Within r2SCAN, LiSr₂Fe₂N₃ [C2/c] is found to have a bulk modulus of 78 GPa.
Bi2IrO6 [P42/mnm] was studied in r2SCAN, where its net magnetic moment equals 0.00 μB/atom.
A (110) slab of Y₂Fe₁₇C₂ [C2/m] (slab: large) was studied in learned potential, on a structure that it relaxed and DFT didn't, where its adsorption energy of C by a learned potential, on a structure that it relaxed and DFT didn't equals 0.76 eV, its adsorption energy of O by a learned potential, on a structure that it relaxed and DFT didn't equals -1.77 eV and its adsorption energy of C less that of O by a learned potential, on a structure that it relaxed and DFT didn't equals 2.53 eV.
Within r²SCANh, Fe₃Al₂Si₃ [P1̄] is found to have a calculated least direct gap of 1.06 eV, a density of 5.39 g/cm³ and an energy above competing phases of 16 meV/atom. Experimentally, Fe3Al2Si3 (P-1) has a band gap of 0.18 eV (polycrystal, Arrhenius plot of resistivity).
ordered ZnTe₀.₈S₀.₂ [I4̄] was studied in HSE06, where its calculated least direct gap equals 2.36 eV.
Within r2SCAN, Hf6CoAl2 [P-62m] is found to have an elongation of the equilibrium shape of 1.02, a flatness of the equilibrium shape of 1, a share of the equilibrium shape on its main form of face of 34 %, a mean surface energy of the equilibrium shape of 2.02 J/m², a formation energy of a 5 nm particle of -0.028 eV per atom and a sphericity of the equilibrium shape of 0.97.
A (011̄2) slab of Pd₃Ag₅ [R3̄m] was studied in r2SCAN, where its surface energy equals 1.29 J/m2.
TiPt₈ [I4/mmm] was studied in r2SCAN, where its density equals 19.59 g/cm³, its energy above competing phases equals -38 meV/atom, its cohesive energy equals 6.06 eV/atom and its states at Fermi level equals 0.97 per eV per atom.
Within r2SCAN, HfCoGe [Pnma] is found to have a bulk modulus of 164 GPa.
A (110) slab of Na₂SnSe₃ [Cc] was studied in r²SCAN+rVV10 (remark: may be polar), where its surface energy equals 0.36 J/m2.
Within r2SCAN, a (211) slab of Pb₁₅CrTe₁₆ [Im3̄m] is found to have a surface energy of 0.33 J/m2.
Y₂In [P6₃/mmc] was studied in PBEsol, where its bulk modulus equals 59 GPa.
Na₅AgO₄ [C2/m] was studied in r2SCAN, where its shear modulus equals 24 GPa and its Young's modulus equals 63 GPa.
A neutral vacant oxygen site (Va_O) in baddeleyite-type TaON was studied in r2SCAN, where its change of the net moment by a vacancy equals 0.00 μB.
Lu₁₅YV₁₆O₆₄ [I4̄m2] was studied in r2SCAN, where its net magnetic moment equals 0.00 μB/atom.
Ca₃WO₆ [P2₁/c] was studied in r2SCAN, where its depth of the self-trapped electron's level equals 1.42 eV and its electron self-trapping energy equals 0.46 eV.